1. antiperovskite Co4N, +2.4% [111] uniaxial strain: LDA density of states within about 0.2 eV of the Fermi level 1.395 states/eV per atom, spin polarisation near the Fermi level -74.25 %, largest spin moment on one atom 1.868 μB [experiment: Co4N (Pm-3m): ordered moment 1.48 μB (film, for Co, 300 K, XMCD)]
2. HfBiCl, sheet, +3% biaxial strain in its plane: PW91 density of states within about 0.2 eV of the Fermi level 0.610 states/eV per atom, mean in-plane stress, positive in tension 2.526 N/m
3. PdRuMn6 (P-6m2), (0001)-plane biaxial strain: +1.5%: WC density of states within about 0.2 eV of the Fermi level 1.105 states/eV per atom
4. CuAu2 (P-3m1): AM05 density of states within about 0.2 eV of the Fermi level 0.284 states/eV per atom, mean Fermi velocity 11.43 10⁵ m/s
5. YLa (P-6m2), at a pressure of 2 GPa: PBE density of states within about 0.2 eV of the Fermi level 1.730 states/eV per atom
6. Ni2PdCoGe4 (Pm), (001)-plane biaxial strain: -2.4%: PBE density of states within about 0.2 eV of the Fermi level 0.336 states/eV per atom
7. Sn2In4Au3 (P-3m1): SCAN density of states within about 0.2 eV of the Fermi level 0.296 states/eV per atom
8. WC-type MoP, (0001)-plane biaxial strain: -1.5%: PBE+D2 density of states within about 0.2 eV of the Fermi level 0.368 states/eV per atom, mean Fermi velocity 6.491 10⁵ m/s, energy relative to the unstrained cell 8.185 meV/atom, mean in-plane stress, positive in tension -6.187 GPa
9. MnTe (P63/mmc), -1.5% (0001) biaxial strain, out-of-plane dimension fixed: r2SCAN (remark: doubtful: the result may owe much to the strain of another method's geometry) density of states within about 0.2 eV of the Fermi level 0.055 states/eV per atom, largest spin moment on one atom 4.053 μB [experiment: MnTe (P63/mmc): ordered moment 4.62 μB (for Mn, at 2 K, by neutron diffraction, on a single crystal)]
10. MoTiSe4 (P-6m2), +1.5% [0001] uniaxial strain: r2SCAN density of states within about 0.2 eV of the Fermi level 0.146 states/eV per atom
11. ZrTe2 (P-3m1): PBE+D3(BJ) density of states within about 0.2 eV of the Fermi level 0.337 states/eV per atom, mean Fermi velocity 5.361 10⁵ m/s
12. Li2NbSe2 (P-4m2), +0.8% biaxial strain in the (001) plane: r2SCAN density of states within about 0.2 eV of the Fermi level 0.702 states/eV per atom, energy relative to the unstrained cell 0.294 meV/atom, mean in-plane stress, positive in tension 0.446 GPa
13. InGa2SbBi2 (P3m1): r2SCAN density of states within about 0.2 eV of the Fermi level 0.045 states/eV per atom
14. rutile VO2 (P42/mnm), +0.8% biaxial strain in the (100) plane: r2SCAN density of states within about 0.2 eV of the Fermi level 0.447 states/eV per atom, spin polarisation near the Fermi level 100 %, largest spin moment on one atom 1.112 μB
15. Al2CuPt (P2/m), (001)-plane biaxial strain: -3%: PBEsol density of states within about 0.2 eV of the Fermi level 0.349 states/eV per atom, mean Fermi velocity 6.974 10⁵ m/s, energy relative to the unstrained cell 24.32 meV/atom, mean in-plane stress, positive in tension -9.736 GPa
16. AgIr (P-6m2), at the lattice parameters of CoAg: revPBE density of states within about 0.2 eV of the Fermi level 1.249 states/eV per atom, largest spin moment on one atom 0.000 μB